Calculated properties

We ran DFT-r2SCAN on rhombohedral CdHg3ZnS5 in R3m, rhombohedral (1 GPa) and found that its average volume per atom is 24.2 Å3/atom.
When rhombohedral Zn2ZrTiO6 in R3, rhombohedral is calculated with N12, the average volume per atom is 10.8 Å3/atom.
We ran PET-OMat-S (machine-learned potential) on SrCuPtSn2 in I-4m2 and found that its average volume per atom is 23.9 Å3/atom.
When monoclinic LaSc2In2N5 in C2/m, monoclinic is calculated with DFT (LDA), the average volume per atom is 12.8 Å3/atom.
We ran DFT-HSE06 on trigonal Sn7Ge9 in P3m1, trigonal and found that its average volume per atom is 28.1 Å3/atom.
When rhombohedral PbWF6 in R-3, rhombohedral is calculated with DFT-r2SCAN, the average volume per atom is 16.7 Å3/atom.
When tetragonal Sc2CrAuC in P4/mmm, tetragonal (4 GPa) is calculated with mBEEF, the average volume per atom is 15.7 Å3/atom.
We ran DFT-r2SCAN on MgZnS2 in I-42d and found that its average volume per atom is 21.1 Å3/atom.
We ran HSE12 on tetragonal BaMg4Pb2Si in P4/mmm, tetragonal and found that its average volume per atom is 27.0 Å3/atom.
We ran rVV10 on monoclinic PdNiTe4 in P2/m, monoclinic and found that its average volume per atom is 25.1 Å3/atom.
We ran DFT-HSE06 on orthorhombic AuIn4 in Ccce, orthorhombic and found that its average volume per atom is 25.1 Å3/atom.
We ran DFT-HSE06 on tetragonal Cu3BiS4 in I-42m, tetragonal and found that its average volume per atom is 20.4 Å3/atom.
When cubic Li2PdSb in F-43m, cubic is calculated with rev-vdW-DF2, the average volume per atom is 16.6 Å3/atom.
We ran DFT-PBEsol on orthorhombic BeZn3SeTeS2 in Pmm2, orthorhombic and found that its average volume per atom is 20.5 Å3/atom.
When orthorhombic GaAl2N3 in Imm2, orthorhombic is calculated with PET-MAD-S 1.6+D3(BJ) (machine-learned potential), the average volume per atom is 10.7 Å3/atom.
When hexagonal Hf6PtAl2 in P-62m, hexagonal (8 GPa) is calculated with DFT-PBEsol, the average volume per atom is 18.6 Å3/atom.
When rhombohedral Ba2PtGa in R3m, rhombohedral is calculated with DFT-PBEsol, the average volume per atom is 36.6 Å3/atom.
When tetragonal BaIn3Sb in I4mm, tetragonal is calculated with PET-OMat-S (machine-learned potential) (remark: doubtful: it relaxed to a cell whose proportions differ from the given one's by over 8%), the average volume per atom is 33.8 Å3/atom.
We ran WC on cubic Rb3GaH6 in Fm-3m, cubic and found that its average volume per atom is 16.9 Å3/atom.
When hexagonal LiF2H in P6_3/mmc, hexagonal is calculated with DFT-r2SCAN, the average volume per atom is 8.3 Å3/atom.
When orthorhombic Hf2TaN in Cmmm, orthorhombic is calculated with DFT-r2SCAN, the average volume per atom is 16.2 Å3/atom.
When monoclinic Si2TeS3 in Cm, monoclinic is calculated with rVV10, the average volume per atom is 27.7 Å3/atom.
When orthorhombic Sc2InN3 in Immm, orthorhombic (+3% [100] uniaxial strain) is calculated with DFT-PBEsol, the average volume per atom is 11.8 Å3/atom.
When trigonal LiBiF6 in P312, trigonal is calculated with vdW-DF3-opt1, the average volume per atom is 12.8 Å3/atom. Measurements on LiBiF6 (R-3) find a volume of 13.55 Å³/atom (diffraction).
We ran MS1 on Sm2SbO2 in I4/mmm and found that its average volume per atom is 21.3 Å3/atom.
When Mg2CdZnO4 in P3m1 is calculated with PBEsol+U, the average volume per atom is 12.7 Å3/atom.
When orthorhombic Nb3MoSi2Ge2 in Pmm2, orthorhombic is calculated with DFT (LDA), the average volume per atom is 15.6 Å3/atom.
We ran DFT-PBEsol on tetragonal Ba3CoN2O in P4/mmm, tetragonal and found that its average volume per atom is 20.5 Å3/atom.
We ran PET-OMAD-S (machine-learned potential) on cubic RhZnSn in F-43m, cubic and found that its average volume per atom is 18.4 Å3/atom.
We ran AM05 on orthorhombic TaWMo4 in Cmmm, orthorhombic and found that its average volume per atom is 15.6 Å3/atom.
We ran DFT (LDA) on rhombohedral RbAg2RhF6 in R-3, rhombohedral and found that its average volume per atom is 15.1 Å3/atom.
We ran PET-OMAD-S (machine-learned potential) on hexagonal LaZnGe in P-6m2, hexagonal and found that its average volume per atom is 22.4 Å3/atom.